DFT results

With GW (G0W0 from PBE), we obtain for orthorhombic HfGeO$_4$ (Cmmm) (at the lattice parameters of TiGeO$_4$) a computed min. direct gap of 3.906 eV.
With mBJ, we obtain for monoclinic SiO$_2$ (C2/c) (-1.6% (010) biaxial strain) a computed min. direct gap of 8.541 eV. Experiment gives unstrained SiO2 (P42/mnm) an optical gap of 8.75 eV (single crystal, 290 K, optical absorption threshold).